Within DFT-PBE, SnSi5Ge10 [Imm2] is found to have an energy of formation of 0.0 eV/atom.
Al substituting for Sn in SnSe2 [I41/amd] (1 in 8) was studied in DFT-PBEsol, where its computed gap between filled and empty levels equals 0.000 eV.
A neutral Zn-site vacancy (VZn) in trigonal ZnGeN₂ [P3m1, trigonal] (36 atoms per supercell, pure elements as reference) was studied in DFT (LDA) (remark: doubtful: it includes the strain energy of another functional's geometry), where its defect formation energy equals 4.5 eV.
Within DFT (LDA), a (101̄0)-oriented surface of hexagonal CaGa₂ [P6₃/mmc, hexagonal] (7.7 Å thin film) (remark: doubtful) is found to have a density of states within about 0.2 eV of the Fermi level of 0.761 states/eV per atom.
A (0001)-oriented surface of beta-Ge₃N₄ (7.7 Å thin film) was studied in DFT-PBEsol, where its surface energy equals 2.2 J/m2.
A neutral Ga-site vacancy (VGa) in cubic MgCdGa₄O₈ [F4̄3m, cubic] (28 atoms/cell) was studied in PBE+D3(BJ), where its largest spin moment on one atom equals 0.519 μB.
Within DFT-PBEsol, a (110)-oriented surface of rock-salt BaSe (9.3 Å thin film) is found to have a computed smallest direct gap of 2.019 eV. As measured, bulk BaSe (NaCl structure, Fm-3m) has a smallest direct gap of 3.66 eV (2 K, at X).
Within RPBE, neutral antisite S on the Se sublattice (SSe) in orthorhombic Li₃PS₂Se₂ [Fmm2, orthorhombic] (32 atoms per supercell, pure elements as reference) (remark: doubtful: it includes the strain energy of another functional's geometry) is found to have a defect formation energy of -0.4 eV.
Within DFT (r2SCAN), a (112̄0)-oriented surface of rhombohedral InGaMgO₄ [R3m, rhombohedral] (6.7 Å thin film) is found to have an electron affinity of 4.0 eV.
Within DFT-PBE, neutral antisite Ge on the Ti sublattice (Ge(Ti)) (site 1 of 2) in orthorhombic GeTi₂VO₈ [Cmm2, orthorhombic] (24 atoms per supercell, pure elements as reference) is found to have a defect formation energy of 4.3 eV.
A film, in (100) orientation, of TiO₂ (~14 Å thick, outermost O replaced by S) was studied in DFT-PBEsol (remark: doubtful), where its density of states within about 0.2 eV of the Fermi level equals 0.199 states/eV per atom.
A Ge dopant on a B site (GeB) in a sheet of BAs (substitution level 1/16) was studied in SevenNet-0 (machine-learned potential), where its substitution energy equals -0.9 eV.
Se substituting for P (next to 6 Nb) in TaNb5As3P3 [C2] (1 in 9) was studied in PET-OMat-S (machine-learned potential), where its substitution energy equals 0.6 eV.
Within DFT (r2SCAN), a (112̄0)-oriented surface of trigonal In₂GaAs₃ [P3m1, trigonal] (4.2 Å thin film) is found to have an ionization energy of 5.4 eV.
Ba3SrSn4O12 [Pmm2] was studied in DFT-PBEsol, where its mean distance from Ba to its 5 nearest neighbours equals 2.788 Å.
Within PBE+D3(BJ), a Fe dopant on a Mo site (FeMo) (site 3 of 4) in trigonal Mo₄S₇Se [P3m1, trigonal] (substitution level 1/16) is found to have a net spin moment of the cell of 2 μB and a largest spin moment on one atom of 1.688 μB.
Within r2SCAN+rVV10, Bi2Sb2SeSTe4 [Cm] (remark: doubtful: it includes the strain energy of another functional's geometry) is found to have an energy of formation of -0.3 eV/atom.
Within PET-OMat-S (machine-learned potential), a (112̄0)-oriented surface of rhombohedral Cd₂SSe [R3̄m, rhombohedral] (7.9 Å thin film) is found to have a surface energy of 0.4 J/m2.
Within WC, orthorhombic ScBiO₂S [Cmcm, orthorhombic] (remark: doubtful: it includes the strain energy of another functional's geometry) is found to have an energy of mixing from Bi2O2S and Sc2O2S in the I4/mmm structure of 41.20 meV/atom.
The (100) surface of ZrTiO4 [I-4m2] (7.8 Å film) was studied in hybrid DFT (HSE06), where its ionization energy equals 7.8 eV.
Within DFT-PBEsol, a (110)-oriented surface of B2 NiAl (12.3 Å thin film) (remark: doubtful: it includes the strain energy of another functional's geometry) is found to have a surface energy of 1.9 J/m2.
A (010)-oriented surface of orthorhombic Ge₅Si [Imm2, orthorhombic] (H-capped slab of thickness 12.0 Å) was studied in DFT-PBEsol, where its electron affinity equals 3.6 eV.
Within DFT-PBEsol, the (010) surface of HfZr2CN2 [Imm2] (6.9 Å film) is found to have a mean distance to the nearest neighbour of 2.224 Å, a distance between the film's outermost nuclei of 4.664 Å and a shortest distance between two atoms of 2.144 Å.
A (100)-oriented surface of tetragonal TiNbO₄ [I4̄m2, tetragonal] (3.9 Å thin film) was studied in DFT (r2SCAN), where its work function equals 3.9 eV.
The (11-20) surface of TaWN2 [P-6m2] (5.8 Å film) was studied in DFT (LDA), where its work function equals 4.5 eV.
rhombohedral PbMgSe₂ [R3̄m, rhombohedral] was studied in DFT (r2SCAN), where its lattice constant a equals 4.097 Å and its lattice constant c equals 20.56 Å.
Within PW91, a (001)-oriented surface of monoclinic HfO₂ (10.5 Å thin film) is found to have an electron affinity of 2.9 eV. Experiment gives HfO2 (phase not stated) an electron affinity of 2.5 eV.
A Mg dopant on a Zn site (MgZn) in orthorhombic PdZnAl₄ [I222, orthorhombic] (doped at 1 in 4, biaxially strained by -1.2% in the (100) plane) was studied in DFT-PBE, where its substitution energy equals 0.8 eV.
A nanosheet of gamma-GaSe [R3m, rhombohedral] (2 ML) was studied in DFT-PBE, where its ionization energy equals 5.5 eV. Measurements on GaSe (P-6m2) find an ionisation energy of 5.4 eV (ultraviolet photoemission in ultrahigh vacuum).
Within rev-vdW-DF2, a neutral W vacancy in 2H-WSe2 [P63/mmc] (under +0.5% of biaxial strain in the (0001) plane, 24-atom cell, W-rich) is found to have a defect formation energy of 4.6 eV.
HgZnSeTe [P3m1] was studied in Stillinger-Weber (force field), where its elastic constant C44 equals 20.18 GPa, its Poisson's ratio (Hill average) equals 0.328, its longitudinal speed of sound in a polycrystal equals 3.414 km/s, its transverse speed of sound in a polycrystal equals 1.726 km/s and its elastic Debye temperature equals 189.3 K.
Within vdW-DF, a neutral O-site vacancy (VO) (next to 2 Mg and 2 Pt) in orthorhombic Mg₂PtO₄ [Imma, orthorhombic] (28 atoms/cell) is found to have a computed widest gap near the Fermi level of 0.719 eV and a computed gap between filled and empty levels of 0.719 eV.